tetragonal BaO2
functional: MACE-MPA-0 (machine-learned potential)
atomic volume: 17.4 Å³ per atom
expt.: volume 16.52 Å³/atom (diffraction)

WTaAg2 (Imm2), under 3 GPa
functional: PBEsol
atomic volume: 16.7 Å³ per atom